Calculated properties

Within DFT-PBEsol, SrPd2As2 in I4/mmm, #139 (biaxially strained by +2% in the (001) plane) (remark: doubtful: the k-mesh, or the interpolation on it, may be too coarse) is found to have a density of states within about 0.2 eV of the Fermi level of 0.391 states/eV per atom.
Within DFT-PBEsol, Fe2Sb in P4/nmm is found to have a net magnetic moment of 1.60 μB per atom.
Within DFT-PBE, Ge2SiN4 in Pm (remark: doubtful) is found to have a hole mass (harmonic mean over directions) of 6.343 m_e.
Within DFT-PBEsol, gold in Fm-3m, #225 is found to have a density of states within about 0.2 eV of the Fermi level of 0.285 states/eV per atom, a mean Fermi velocity of 13.34 10⁵ m/s, a shear modulus (Hill average) of 23.61 GPa, a Young's modulus (Hill average) of 67.78 GPa, an elastic constant C11 of 192.4 GPa and an elastic constant C12 of 166.1 GPa. Experimentally, it has a shear modulus of 28.5 GPa (polycrystal, hard drawn), a Young's modulus of 79 GPa (annealed), a C11 of 186 GPa (single crystal, 298 K, adiabatic) and a C12 of 164.5 GPa (single crystal).
Within DFT-PBEsol, GeSi3C3Sn in Cm, #8 (uniaxial strain ε = +2% along [100]) is found to have a lattice constant a of 6.923 Å, a lattice constant b of 6.880 Å, a lattice constant c of 5.761 Å, a density of 4.624 g/cm³, a mean distance to the nearest neighbour of 2.002 Å and a shortest distance from Si to its first shell of neighbours of 1.914 Å.
Within EAM (force field), aluminum in Fm-3m, #225 is found to have a volume of 16.6 Å³ per atom. As measured, it has a volume of 16.60 Å³/atom (diffraction).
AsSbSeTe2 in Imm2, #44 was studied in DFT-PBEsol, where its volume equals 26.6 Å³ per atom.
Within LDA (VWN), B1 magnesium telluride (uniaxial strain ε = -2% along [111]) is found to have a calculated smallest direct gap of 2.123 eV. Experiment gives unstrained MgTe (F-43m) a band gap of 3.6 eV.
vacancy-ordered double perovskite Cs2SnBr6 in Fm-3m was studied in SCAN, where its calculated smallest direct gap equals 1.647 eV.
PtNi3 in Cmmm, #65 was studied in MACE-MPA-0 (machine-learned potential), where its volume equals 12.3 Å³ per atom.
ordered Ta0.5Nb0.5N in C2/m, #12 was studied in DFT (LDA), where its formation energy equals -1.59 eV per atom.
Cu6TaVSe8 in P-4m2, #115 (biaxially strained by -1% in the (001) plane) was studied in DFT-PBEsol, where its lattice constant a equals 7.783 Å, its lattice constant c equals 5.586 Å, its density equals 6.110 g/cm³, its mean distance to the nearest neighbour equals 2.384 Å, its shortest distance from Cu to its first shell of neighbours equals 2.367 Å and its longest distance from Cu to its first shell of neighbours equals 2.423 Å.
Within SevenNet-0 (machine-learned potential), TiV4Si3 in I4/mcm, #140 (biaxially strained by +3% in the (001) plane) is found to have a volume of 13.9 Å³ per atom.
W3Ag in P2/m was studied in EAM (force field), where its volume equals 16.7 Å³ per atom.
CdSn2ZnO4 in Imm2, #44 was studied in rev-vdW-DF2, where its formation energy equals -1.21 eV per atom.
ZrSiC2 in P63mc, #186 (-3% equibiaxial strain in (0001), other strain components zero) was studied in revPBE, where its mean electron effective mass equals 0.44 electron masses.